* 2H-GaSb, -1.5% uniaxial strain along [11-20]: PBEsol (remark: doubtful: the gap is so narrow that the bands may be crossed or inverted) calculated lowest direct bandgap 0.024 eV; vs expt.: GaSb (P63mc): band gap = 0.84 eV (nanostructure, monochromated valence EELS onset)
* SnGe2S3 in Immm, no. 71: PET-OMat-S (machine-learned potential) atomic volume 21.7 Å³/atom